DFT results

B2 TiRu (Pm-3m), at 6 GPa | MACE-MPA-0 (machine-learned potential) | volume 14.2 Å³/atom [expt.: TiRu (Pm-3m) at ambient pressure: volume 14.42 Å³/atom (diffraction)]
Ti₃Nb₂C₂N₃ (R3m, #160) | MACE-MPA-0 (machine-learned potential) | volume 10.3 Å³/atom
ordered PbS₀.₅Se₀.₅ (R3̄m, #166) | AM05 | volume 27.7 Å³/atom
MoAl3 (I4/mmm) | PET-MAD-S 1.6 (machine-learned potential) | volume 14.8 Å³/atom [expt.: MoAl3 (Cm): volume 15.11 Å³/atom (diffraction)]
ordered Hf₀.₅Ti₀.₅F₄ (P2, #3) | PBE+D3(BJ) | volume 14.7 Å³/atom
Ca₃In (Fm3̄m, #225) | LDA | volume 29.4 Å³/atom
Sr₂ZrTiO₆ (P4/mbm, #127) | PBEsol | volume 12.7 Å³/atom
MoReS2Te2 (Imm2) | PBEsol | volume 21.3 Å³/atom
Sr₂In₂AlPb (P3m1, #156), +3.6% strain applied along the [11̄00] axis | PBE | volume 30.9 Å³/atom
MgCuO₂ (Amm2, #38) | MACE-MPA-0 (machine-learned potential) | volume 9.6 Å³/atom
rock-salt indium(III) nitride (Fm3̄m, #225), -0.75% (001) biaxial strain | MACE-MPA-0 (machine-learned potential) | volume 12.8 Å³/atom [expt.: unstrained InN (P63mc): volume 15.39 Å³/atom (diffraction)]
PbNbO₃ (Pm3̄m, #221), -2.4% (001) biaxial strain | PET-OMAD-S (machine-learned potential) | volume 12.8 Å³/atom
TlGa3AlP5 (R3m) | GFN1-xTB (tight binding) | volume 23.9 Å³/atom
ordered Cs₀.₅Rb₀.₅F (R3̄m, #166) | RPBE | volume 28.3 Å³/atom
BaSrZr₂O₆ (P4/mmm, #123) | PBEsol | volume 14.3 Å³/atom
high quartz (silicon dioxide) | LDA | volume 13.4 Å³/atom [expt.: volume 13.23 Å³/atom (diffraction)]
Ba₂ZrTiO₆ (P4/mmm, #123), -1.5% strain applied along the [110] axis | PBEsol | volume 13.6 Å³/atom
ZrNb₂N₃ (P3̄m1, #164) | PBEsol | volume 10.8 Å³/atom
ilmenite-type LN, -0.75% (0001) biaxial strain | PBEsol | volume 10.9 Å³/atom [expt.: unstrained LiNbO3 (R-3): volume 11.26 Å³/atom (diffraction)]
MnP-type zirconium monotelluride | PBE | volume 24.6 Å³/atom [expt.: volume 24.20 Å³/atom (293 K, diffraction)]
Cs₂V₄O₉ (P4₂/m, #84) | PBE+U | volume 17.8 Å³/atom
In3AsSb2 (I4/mmm), -4.5% biaxial strain in the (001) plane | PBE | volume 26.4 Å³/atom
vanadium diselenide (VSe₂) (Pa3̄, #205), under 3 GPa | SevenNet-l3i5 (machine-learned potential) | volume 19.3 Å³/atom
Ni4CdGe (P-6m2) | WC | volume 12.5 Å³/atom
Sc₂GaN₃ (P3̄m1, #164), -2.25% (0001) biaxial strain | vdW-DF-C09 | volume 10.3 Å³/atom
Sr2HfSnO6 (C2/m), at 1.5 GPa | optB88-vdW | volume 13.6 Å³/atom
LaCu2 (P6/mmm), at 1 GPa | PBEsol | volume 19.2 Å³/atom [expt.: LaCu2 (P6/mmm) at ambient pressure: volume 20.81 Å³/atom (diffraction)]
Ta₂RuN₃ (P3, #143) | MACE-MPA-0 (machine-learned potential) | volume 11.0 Å³/atom
TiTaAl4 (Imma) | PBE | volume 16.1 Å³/atom
BaIn₂ (P4/nmm, #129) | PBE | volume 36.1 Å³/atom
Tl₂TeCl₆ (Fm3̄m, #225), -0.75% (001) biaxial strain | LDA | volume 25.2 Å³/atom [expt.: unstrained Tl2TeCl6 (Fm-3m): volume 28.68 Å³/atom (diffraction)]
O3-NaVO₂, +3% (001) biaxial strain | SevenNet-l3i5+D3(BJ) (machine-learned potential) (remark: not the ground state) | volume 11.1 Å³/atom